| compound | space group | system | method | remark | result | experimental value |
|---|---|---|---|---|---|---|
| columbite-type nickel niobate | - | - | B3LYP | - | Ni spin moment 1.70 μB | - |
| CdCl2-type nickel(II) iodide | - | - | GGA-PBEsol | - | Ni spin moment 1.16 μB | ordered moment 1.6 μB (for Ni, at 4.2 K) |
| L21 Ni2HfAl | - | - | r2SCAN0 | - | Ni spin moment 0.00 μB | - |
| barium nickel fluoride | #36 | - | HSEsol | - | Ni spin moment 1.73 μB | ordered moment 2 μB (for Ni, roughly, at 4.2 K, by neutron diffraction, on a powder) |
| full-Heusler Ni2MnSn | - | - | MS2 | - | Ni spin moment 0.00 μB; Mn spin moment 3.63 μB | - |
| LaNiO2 | P4/mmm | - | r2SCAN+rVV10 | - | Ni spin moment 0.97 μB | - |
| TaNi3 | P21/m | - | rVV10 | - | Ni spin moment 0.00 μB | - |
| NiPS3 | C2/m | on the r2SCAN+rVV10 structure | PBEsol with its own U and V | - | Ni spin moment 1.51 μB | ordered moment 1.05 μB (monoclinic layered honeycomb, for Ni, quoted from earlier experiment) |
| L21 Ni2MnIn | - | - | AM05 | - | Ni spin moment 0.35 μB; Mn spin moment 3.41 μB | ordered moment 0.2 μB (for Ni, 50 K, neutron powder diffraction), ordered moment 3.7 μB (for Mn, 15 K, XMCD) |
| inverse spinel nickel ferrite | #74 | - | PBE+D3 | D3 may have made this false | Ni spin moment 1.38 μB; Fe spin moment 3.50 μB | NiFe2O4 (inverse spinel, Fd-3m): ordered moment 2.22 μB (for Ni, octahedral B site, neutron diffraction), ordered moment 4.86 μB (for Fe, tetrahedral A site, neutron diffraction) |
| ilmenite nickel(II) titanate | - | - | revPBE+D3 | D3 may have made this false | Ni spin moment 1.50 μB | ordered moment 2.25 μB (powder, for Ni, neutron diffraction) |
| double perovskite barium nickel tungstate | - | - | HSE06+D3 | - | Ni spin moment 1.74 μB | ordered moment 2.3 μB (perovskite, for Ni, neutron diffraction) |
| pyrite-type NiS2 | Pa-3 | - | optB88-vdW | - | Ni spin moment 0.64 μB | ordered moment 1.205 μB (for Ni, 1.5 K, time-of-flight neutron powder diffraction) |
| nickel chromite | #227 | - | AM05 | - | Ni spin moment 1.19 μB; Cr spin moment 2.16 μB | NiCr2O4 (Fddd): ordered moment 1.83 μB (for Ni, 2 K, neutron powder diffraction), ordered moment 1.49 μB (for Cr, 2 K, neutron powder diffraction) |
| Co1 Li3 Mn1 Ni1 O6 | #5 | - | LDA | - | Ni spin moment 1.38 μB; Mn spin moment 2.25 μB | - |
| NiSO4·H2O | C2/c | - | RPBE | - | Ni spin moment 1.62 μB | - |
| rutile-type nickel(II) fluoride | - | - | rev-vdW-DF2 | - | Ni spin moment 1.59 μB | ordered moment 2 μB (tetragonal, for Ni, 23 K) |
| hexagonal dinickel phosphide | - | - | GGA-PBEsol | - | Ni spin moment 0.00 μB | - |
| cubic perovskite potassium nickel trifluoride | - | - | optB88-vdW | - | Ni spin moment 1.54 μB | ordered moment 2.2 μB (perovskite, for Ni) |
| Yb2Ni12P7 | P-6 | - | r2SCAN+D3 | - | Ni spin moment 0.00 μB | - |
| L21 Ni2ZrAl | - | - | rev-vdW-DF2 | - | Ni spin moment 0.00 μB | - |
| C16 Zr2Ni | #140 | - | optB88-vdW | - | Ni spin moment 0.00 μB | - |
| nickel tantalate | #136 | - | HSEsol | - | Ni spin moment 1.71 μB | ordered moment 1.93 μB (tri-rutile, for Ni, 2 K, neutron powder diffraction) |
| Ba3NiTa2O9 | P-3m1 | - | r2SCAN+D3 | - | Ni spin moment 1.69 μB | - |
| NiO | Fm-3m | - | B3LYP | - | Ni spin moment 1.64 μB | ordered moment 1.77 μB (rocksalt (cubic), antiferromagnetic, for Ni) |
| L21 Ni2TiGa | - | - | revPBE | - | Ni spin moment 0.00 μB; Ti spin moment 0.00 μB | - |
| La4310 | #64 | - | GGA-PBEsol | - | Ni spin moment 0.35 μB | - |
| Ni3S4 | Fd-3m | - | LAK | - | Ni spin moment 1.33 μB | - |
| gamma-Ni31Si12 | - | - | GGA-PBE | - | Ni spin moment 0.00 μB | - |
| Ni3TeO6 | R3 | - | HSE06+D3 | D3 may have made this false | Ni spin moment 1.71 μB | ordered moment 2.03 μB (for Ni, neutron powder diffraction) |
| millerite (nickel(II) sulfide) | - | - | AM05 | - | Ni spin moment 0.00 μB | NiS (P63/mmc): ordered moment 1.45 μB (powder, for Ni, 4.2 K, neutron diffraction) |
| CaCu5-type LaNi5 | P6/mmm | - | r2SCAN0 | - | Ni spin moment 0.94 μB | - |